Calculated properties

[PBE] Sb2FeGaO6 [R3, #146], (0001) in-plane biaxial strain of -1.5%: V/N = 13.0 Å³/atom
[GFN1-xTB (tight binding)] alpha-Sn: V/N = 34.4 Å³/atom; vs experiment: volume 34.19 Å³/atom (diffraction)
[PBE] Tl2ZnZrS4 [C2/m, #12]: V/N = 23.8 Å³/atom
[PBE] MoAg [Cmmm], -2.4% uniaxial strain along [100]: V/N = 16.6 Å³/atom
[PBE] Ru3Pt [Pmm2]: average DOS within approximately ±0.2 eV of the Fermi level = 1.151 states/eV per atom, Fermi velocity averaged over the Fermi surface = 3.647 10⁵ m/s
[GFN1-xTB (tight binding)] Ti3CN2 [P-3m1, #164] (remark: without LO-TO splitting): highest Γ-point phonon frequency = 500 cm-1
[PBEsol] Ba2OsAlS6 [Fm-3m, #225]: lowest optical-branch frequency at the BZ center (negative for an imaginary mode) = -109.2 cm-1
[r2SCAN] laffittite (AgHgAsS3), (010) in-plane biaxial strain of +1.6%: strain energy = 1.965 meV atom⁻¹, mean in-plane stress σ_∥ (positive = tensile) = 0.902 GPa
[SevenNet-l3i5 (machine-learned potential)] Cd2SeTe [R-3m, #166]: V/N = 26.2 Å³/atom
[HSE06@PBE] thortveitite-type In2Ge2O7 [C2/m, #12]: calculated band gap = 3.40 eV; vs experiment: band gap 4.43 eV
[SevenNet-l3i5+D3(BJ) (machine-learned potential)] Pb2ZrTiO6 [Amm2, #38] (remark: without LO-TO splitting): highest Γ-point phonon frequency = 701 cm-1
[AM05] Mg3ZnS4 [Cmmm, #65], at a pressure of 6 GPa (remark: doubtful: it includes the strain energy of another functional's geometry): enthalpy difference with respect to the R-3m structure = 3.62 meV atom⁻¹
[rigid-ion Morse (force field)] MgZnO2 [P-4m2, #115], (001) in-plane biaxial strain of +0.5%: strain energy = 0.119 meV atom⁻¹, mean in-plane stress σ_∥ (positive = tensile) = 0.321 GPa
[PBE] Fe6PtGe [P4/mmm, #123], under uniaxial strain of -2.4% in the [001] direction, other dimensions fixed: calculated band gap = 0.00 eV
[PET-OMAD-S (machine-learned potential)] Sn6S5Se [P-3m1] (remark: without LO-TO splitting): highest Γ-point phonon frequency = 212 cm-1
[rev-vdW-DF2] beta-SnSe [Cmcm], -2% biaxial strain in the (010) plane: V/N = 26.0 Å³/atom; vs experiment: unstrained SnSe (Fm-3m): volume 27.27 Å³/atom (diffraction)
[PBEsol] Y2ScInN4 [Cm, #8]: enthalpy of formation = -1.35 eV atom⁻¹
[rigid-ion Morse (force field)] SiZrO4 [I-4m2, #119], (001) in-plane biaxial strain of -2.4% (remark: doubtful: it relaxed to a cell whose proportions differ from the given one's by over 8%): lowest optical-branch frequency at the BZ center (negative for an imaginary mode) = -71.77 cm-1
[MACE-MPA-0 (machine-learned potential)] PbB2SnO6 [R-3, #148]: second-order elastic constant C44 = 39.54 GPa, Poisson's ratio (Hill) = 0.314, isotropic aggregate V_P = 5.403 km s⁻¹, transverse elastic wave velocity in the polycrystal = 2.813 km s⁻¹, Debye characteristic temperature from elastic data = 403.3 K
[PBEsol] AlBN2 [P3m1, #156]: Debye characteristic temperature from elastic data = 1071 K
[PBEsol] KNaTiF6 [F-43m, #216]: calculated band gap = 4.79 eV
[SevenNet-l3i5 (machine-learned potential)] Ni9GaAl2 [P4/mmm, #123], under uniaxial strain of +2% in the [100] direction: strain energy = 1.658 meV atom⁻¹, uniaxial stress σ (positive in tension) = 2.405 GPa
[PBE+D3] In2SeS [P-6m2, #187], (0001) in-plane biaxial strain of +1%: calculated band gap = 0.34 eV
[PBE] CdMgSSe [P3m1, #156]: V/N = 26.5 Å³/atom